Q: What does PBEsol give for Mg2CdZnSe4 (P4/mmm, #123) (-0.75% biaxial strain parallel to (110))?
A: The volume is 20 Å3/atom.

Q: What does r2SCAN give for Pb2HfZrO6 (P4mm, #99) (+0.8% biaxial strain parallel to (110))?
A: The calculated Eg (direct) is 2.901 eV.

Task: estimate the PBE result for Cd6SnSe7 (I4/mmm, #139) (remark: doubtful).
Answer: mean density of states in a window of roughly ±0.4 eV centred on EF 0.138 states/eV per atom

Q: What does MACE-MPA-0 (machine-learned potential) give for ScPb2SbO6 (P4/mmm)?
A: The bulk modulus K is 142 GPa.

Experimentally, unstrained FeB (Pnma) has an ordered moment of 1.1 μB (for Fe, 4 K, magnetisation).
Task: estimate the PBE result for β-iron monoboride (uniaxial strain ε = +0.75% along [010]).
Answer: mean density of states in a window of roughly ±0.2 eV centred on EF 0.804 states/eV per atom, spin polarization P close to the Fermi level -71.99 %, maximum site-projected spin moment 1.228 Bohr magnetons, E_strain 0.373 meV/atom and uniaxial normal stress (compression negative) 1.981 GPa

Task: estimate the r2SCAN+D3(BJ) result for Ga4Te2SeS (P3m1, #156).
Answer: hole effective mass (harmonic mean over directions) 0.212 mₑ

Task: estimate the r2SCAN result for In2AlBN4 (Pm, #6).
Answer: electron effective mass 0.22 mₑ

Q: What does r2SCAN give for Ti2NbN3 (C2/m, #12) (C2/m configuration, 44% heteroatomic pairs)?
A: The formation enthalpy is -1.7 eV per atom.